Calculated properties

r2SCAN+rVV10 predicts that CrSnO2 (P63/mmc) (-0.75% biaxial strain in the (11-20) plane) has a density of states within about 0.2 eV of the Fermi level of 0.100 states/eV per atom, a spin polarisation near the Fermi level of 4.64 %, a largest spin moment on one atom of 2.612 μB, an energy relative to the unstrained cell of 1.311 meV/atom and a mean in-plane stress, positive in tension of -2.281 GPa.
mBEEF predicts that CuNiIrBa (R3m) ((0001) biaxial strain, ε = -0.8%) has a density of states within about 0.2 eV of the Fermi level of 0.566 states/eV per atom, an energy relative to the unstrained cell of 2.734 meV/atom and a mean in-plane stress, positive in tension of -2.585 GPa.
AM05 predicts that Au₃Nb (P4/nmm) has a density of states within about 0.2 eV of the Fermi level of 0.755 states/eV per atom.
r2SCAN+SOC gives BiAg₃S₄ (I4̄2m) a density of states within about 0.2 eV of the Fermi level of 0.409 states/eV per atom.
PBEsol+SOC gives CoO (P42/mmc) (on the lattice of CrO) a density of states within about 0.2 eV of the Fermi level of 1.452 states/eV per atom, a largest spin moment on one atom of 1.037 μB and a largest orbital moment on one atom, in size of 0.120 μB. Measurements on unstrained CoO (NaCl type, Fm-3m) find an ordered moment of 3.8 μB (for Co, extrapolated to 0 K).
GGA-PBEsol predicts that PdNbSi (P6̄2m) has a density of states within about 0.2 eV of the Fermi level of 0.832 states/eV per atom, a shear modulus (Hill average) of 104.3 GPa, a Young's modulus (Hill average) of 268.7 GPa, an elastic constant C11 of 343.9 GPa, an elastic constant C12 of 140.7 GPa and an elastic constant C13 of 161.7 GPa.
vdW-DF2 predicts that Rh₂ZrHf₃ (P4/mmm) has a density of states within about 0.2 eV of the Fermi level of 0.869 states/eV per atom.
OFR2 gives NiNbGe (P4/nmm) a density of states within about 0.2 eV of the Fermi level of 0.838 states/eV per atom.
optB86b-vdW predicts that Sc₄CN (P2/m) has a density of states within about 0.2 eV of the Fermi level of 0.895 states/eV per atom.
HSE predicts that IrLaCa₂Ba (P4/mmm) has a density of states within about 0.2 eV of the Fermi level of 0.642 states/eV per atom.
SOGGA11 predicts that FeMgF₆ (R3̄) (remark: doubtful: the average over energy may be far from the value at the Fermi level itself, and can even change the other way) has a density of states within about 0.2 eV of the Fermi level of 0.967 states/eV per atom.
GGA-PBEsol gives CuSrGe (P6₃/mmc) ((112̄0) biaxial strain, ε = +1.6%) a density of states within about 0.2 eV of the Fermi level of 0.742 states/eV per atom, an energy relative to the unstrained cell of 3.027 meV/atom and a mean in-plane stress, positive in tension of 1.385 GPa.
DFT-LDA predicts that Hf3TaC2N2 (Cmmm) (on the lattice of Hf3ZrC2N2) has a density of states within about 0.2 eV of the Fermi level of 0.279 states/eV per atom.
LAK predicts that W₃Ti (P4/mmm) has a density of states within about 0.2 eV of the Fermi level of 0.905 states/eV per atom and a mean Fermi velocity of 4.790 10⁵ m/s.
GGA-PBEsol predicts that Mo₂O₃ (R3̄c) ([112̄0] axis strained uniaxially by +1%) has a density of states within about 0.2 eV of the Fermi level of 0.160 states/eV per atom, an energy relative to the unstrained cell of 1.000 meV/atom and a uniaxial stress, positive in tension of 3.079 GPa.
PBEsol+SOC predicts that FeGe2 (I4/mcm) (at 6 GPa) has a density of states within about 0.2 eV of the Fermi level of 0.486 states/eV per atom, a largest spin moment on one atom of 1.181 μB and a largest orbital moment on one atom, in size of 0.021 μB. Measurements on FeGe2 (I4/mcm) at ambient pressure find an ordered moment of 1.2 μB (for Fe).